SevenNet-l3i5 (machine-learned potential) predicts that L12 Zn3Nb (space group #221) has a longitudinal speed of sound in a polycrystal of 4.867 km/s, a transverse speed of sound in a polycrystal of 2.322 km/s and an elastic Debye temperature of 312.5 K.

Experiment gives KCl (Fm-3m) a longitudinal speed of sound of 3.946 km/s (rock salt, 298 K, Hill average from single-crystal elastic constants, ultrasonic pulse), a transverse speed of sound of 2.187 km/s (rock salt, 295 K, Hill average from single-crystal elastic constants, ultrasonic pulse) and a Debye temperature of 235 K (calorimetric, limit T to 0 K). SevenNet-0 (machine-learned potential) predicts that rock-salt KCl (space group Fm-3m) has a longitudinal speed of sound in a polycrystal of 3.399 km/s, a transverse speed of sound in a polycrystal of 1.864 km/s and an elastic Debye temperature of 194.2 K.

In experiments on Ti (P63/mmc), the longitudinal speed of sound is 6.3 km/s, the transverse speed of sound is 3.12 km/s and the Debye temperature is 425 K (calorimetric, from low-temperature specific heat, critically selected value). PBEsol predicts that omega-Ti has a longitudinal speed of sound in a polycrystal of 6.508 km/s, a transverse speed of sound in a polycrystal of 3.643 km/s and an elastic Debye temperature of 475.2 K.

PET-MAD-S 1.6+D3(BJ) (machine-learned potential) gives NbAgO3 (space group #227) a longitudinal speed of sound in a polycrystal of 5.535 km/s, a transverse speed of sound in a polycrystal of 2.850 km/s and an elastic Debye temperature of 394.2 K.

MACE-MPA-0 (machine-learned potential) gives Al2NiNb (space group #225) a longitudinal speed of sound in a polycrystal of 5.704 km/s, a transverse speed of sound in a polycrystal of 2.501 km/s and an elastic Debye temperature of 348.1 K.

MACE-MPA-0 (machine-learned potential) predicts that AuCa6SiN2 (space group #225) (on the lattice of Ca6SiGeN2) has a longitudinal speed of sound in a polycrystal of 4.898 km/s, a transverse speed of sound in a polycrystal of 2.944 km/s and an elastic Debye temperature of 336.1 K.

MACE-MPA-0 (machine-learned potential) predicts that AuLiGa (space group F-43m) (on the lattice of AuZnGa) has a longitudinal speed of sound in a polycrystal of 2.628 km/s, a transverse speed of sound in a polycrystal of 0.759 km/s and an elastic Debye temperature of 96.04 K.

SevenNet-l3i5 (machine-learned potential) gives GaCr4Se8 (space group #216) a longitudinal speed of sound in a polycrystal of 3.828 km/s, a transverse speed of sound in a polycrystal of 2.059 km/s and an elastic Debye temperature of 245.0 K.

PET-MAD-S 1.6 (machine-learned potential) gives antifluorite Mg2C a longitudinal speed of sound in a polycrystal of 8.712 km/s, a transverse speed of sound in a polycrystal of 5.441 km/s and an elastic Debye temperature of 751.3 K.

SevenNet-l3i5 (machine-learned potential) gives Co3Fe (space group Pm-3m) a longitudinal speed of sound in a polycrystal of 6.008 km/s, a transverse speed of sound in a polycrystal of 2.934 km/s and an elastic Debye temperature of 439.0 K.

SevenNet-l3i5 (machine-learned potential) predicts that Li6AsPO8 (space group #195) has a longitudinal speed of sound in a polycrystal of 6.372 km/s, a transverse speed of sound in a polycrystal of 3.641 km/s and an elastic Debye temperature of 552.8 K.

As measured, CsI (CsCl type, Pm-3m) has a longitudinal speed of sound of 2.225 km/s (286 K, Hill average from single-crystal constants, ultrasonic pulse), a transverse speed of sound of 1.276 km/s (286 K, Hill average of single-crystal elastic constants, ultrasonic pulse) and a Debye temperature of 120 K (calorimetric). PET-OMAD-S+D3(BJ) (machine-learned potential) predicts that CsI (space group Fm-3m) has a longitudinal speed of sound in a polycrystal of 2.051 km/s, a transverse speed of sound in a polycrystal of 1.000 km/s and an elastic Debye temperature of 89.77 K.

In the lab, SnTe (Fm-3m) shows a longitudinal speed of sound of 3005 m/s, a transverse speed of sound of 1750 m/s, or 1.75 km/s (ultrasonic pulse echo) and a Debye temperature of 132 K (cubic). PET-OMAD-S (machine-learned potential) gives rock-salt SnTe (space group #225) a longitudinal speed of sound in a polycrystal of 3.312 km/s, a transverse speed of sound in a polycrystal of 1.812 km/s and an elastic Debye temperature of 191.5 K.

As measured, Rh (Fm-3m) has a longitudinal speed of sound of 6 km/s, a transverse speed of sound of 3470 m/s and a Debye temperature of 480 K (compiled low-temperature limit). GFN1-xTB (tight binding) predicts that fcc Rh has a longitudinal speed of sound in a polycrystal of 5.032 km/s, a transverse speed of sound in a polycrystal of 2.637 km/s and an elastic Debye temperature of 362.1 K.

In the lab, PtSc (Pm-3m) shows a Debye temperature of 227 K (CsCl type, calorimetric, extrapolated to 0 K). PBE gives B2 PtSc (space group #221) a longitudinal speed of sound in a polycrystal of 4.190 km/s, a transverse speed of sound in a polycrystal of 1.988 km/s and an elastic Debye temperature of 253.9 K.

PET-OMat-S (machine-learned potential) predicts that V2WNb (space group Fm-3m) has a longitudinal speed of sound in a polycrystal of 4.697 km/s, a transverse speed of sound in a polycrystal of 1.513 km/s and an elastic Debye temperature of 206.8 K.